- Ba<sub>2</sub>CeS<sub>6</sub>W [P4/mmm]: PET-OMat-S (machine-learned potential) (remark: without LO-TO splitting) highest optical phonon frequency at Γ 397 cm-1
- AlGa<sub>2</sub>InS<sub>6</sub> [R3], applied [0001]–[1-100] shear of +3.6%: PBE+D3(BJ) conduction-band effective mass 0.12 m_0
- F<sub>6</sub>GdSc [P-3m1]: SevenNet-l3i5+D3(BJ) (machine-learned potential) elastic stiffness coefficient c<sub>44</sub> 26.94 GPa
- tungsten disulfide, free-standing 2D crystal, under an in-plane biaxial strain of +2%: PBE average nearest-neighbor distance 2.434 Å, height difference Δz between the highest and lowest atoms 3.099 Å, shortest W nearest-neighbour distance 2.434 Å, distance from tungsten to the furthest atom in its first coordination sphere 2.434 Å
- LaNO<sub>2</sub>Zr [Pmma]: PBEsol theoretical direct gap E<sub>g</sub>,dir 1.323 eV [measured: LaNO2Zr (Pnma): band gap 2.8 eV]
- GeO<sub>8</sub>Si<sub>2</sub>Sn [P1], +1% biaxial strain in (001), no Poisson relaxation: HSE06@PBE theoretical direct gap E<sub>g</sub>,dir 4.899 eV
- CoCuNi<sub>2</sub> [P-6m2]: PBE density 8.929 g/cm³, average nearest-neighbor distance 2.475 Å, lattice constant a 2.505 Å, c-axis length 8.208 Å, average of the 12 shortest interatomic distances from the Ni site 2.508 Å
- B2 CaTl: MACE-MPA-0 (machine-learned potential) formation enthalpy -0.45 eV per atom [measured: formation enthalpy -163.2 kJ/mol]